Simulation summary

[r²SCAN+D4] Dy3Ga5O12 (Ia-3d): volume = 11 Å³ per atom [experimental value: volume 11.65 Å³/atom (300 K, diffraction)]
[r²SCAN+D4] K3CdB5O10 (P21/c): volume = 13 Å³ per atom [experimental value: volume 13.75 Å³/atom (296 K, diffraction)]